{"formula": "W3MoSe5Te3", "sg": "No. 1", "xc": "HSE", "computed widest gap near the Fermi level [eV]": 1.378, "computed gap between filled and empty levels [eV]": 1.378}
{"formula": "chalcopyrite CdSiAs2", "case": "substitutional mercury on the cadmium site, on 1 of 10 sublattice sites", "experiment": "undoped CdSiAs2 (I-42d): band gap = 1.55 eV", "xc": "HSE", "computed widest gap near the Fermi level [eV]": 1.332, "computed gap between filled and empty levels [eV]": 1.332}
{"formula": "Cs2MnCl6", "sg": "Fm-3m", "case": "neutral Cs vacancy, 36-atom cell", "xc": "vdW-DF-cx", "computed widest gap near the Fermi level [eV]": 1.349, "computed gap between filled and empty levels [eV]": 0.000}
{"formula": "Ca2GeP2", "sg": "No. 36", "case": "neutral calcium on the germanium site, 30-site supercell", "xc": "PBE0-1/3+SOC", "computed widest gap near the Fermi level [eV]": 1.812, "computed gap between filled and empty levels [eV]": 1.812}
{"formula": "Tl5Te2Br", "sg": "No. 140", "case": "substitutional sulfur on the bromine site, on 1 of 4 sublattice sites", "xc": "HSE", "computed widest gap near the Fermi level [eV]": 0.757, "computed gap between filled and empty levels [eV]": 0.000}
{"formula": "orpiment (As2S3)", "experiment": "band gap = 2.5 eV (monoclinic)", "xc": "DD-RSH-CAM", "computed widest gap near the Fermi level [eV]": 3.027, "computed gap between filled and empty levels [eV]": 3.027}
{"formula": "GaAlAsSb", "sg": "No. 156", "case": "substitutional germanium on the antimony site (next to 4 Ga), on 1 of 9 sublattice sites", "xc": "HSE", "remark": "doubtful", "computed widest gap near the Fermi level [eV]": 0.284}
{"formula": "BaCuSbSe3", "sg": "No. 2", "case": "substitutional cadmium on the antimony site, on 1 of 6 sublattice sites", "xc": "HSE", "computed widest gap near the Fermi level [eV]": 1.345, "computed gap between filled and empty levels [eV]": 0.000}
{"formula": "β-Y2Si2O7", "sg": "C2/m", "xc": "LDA", "computed widest gap near the Fermi level [eV]": 4.679, "computed gap between filled and empty levels [eV]": 4.679}
{"formula": "Cs2TeI6", "sg": "Fm-3m", "case": "Br substituting for I, 1 in 24", "experiment": "undoped Cs2TeI6 (Fm-3m): optical gap = 1.59 eV (UV-vis reflectance)", "xc": "r2SCANh", "computed widest gap near the Fermi level [eV]": 2.081, "computed gap between filled and empty levels [eV]": 2.081}
{"formula": "CuSiO3", "sg": "No. 51", "experiment": "CuSiO3 (dehydrated dioptase, R-3): band gap = 3.52 eV (powder, 300 K, UV-VIS reflectance)", "xc": "sX-LDA", "remark": "not the ground state; doubtful", "computed widest gap near the Fermi level [eV]": 5.356}
{"formula": "Mg2Cd2ZnS5", "sg": "No. 44", "xc": "HSE", "computed widest gap near the Fermi level [eV]": 3.076, "computed gap between filled and empty levels [eV]": 3.076}
{"formula": "SnPtS2Se2", "case": "neutral selenium monovacancy (next to 1 Pt and 2 Sn) in a sheet, 36-site supercell", "xc": "GGA-PBEsol", "computed widest gap near the Fermi level [eV]": 0.831, "computed gap between filled and empty levels [eV]": 0.831}
{"formula": "wolframite-type ScTaO4", "sg": "No. 13", "case": "substitutional niobium on the tantalum site, on 1 of 4 sublattice sites", "xc": "DD-RSH-CAM", "computed widest gap near the Fermi level [eV]": 6.658, "computed gap between filled and empty levels [eV]": 6.658}
{"formula": "LiF2H", "sg": "P63/mmc", "xc": "HSE", "computed widest gap near the Fermi level [eV]": 10.73, "computed gap between filled and empty levels [eV]": 10.73}
{"formula": "Ga3Al5P8", "sg": "No. 160", "xc": "GGA-PBEsol", "computed widest gap near the Fermi level [eV]": 1.399, "computed gap between filled and empty levels [eV]": 1.399}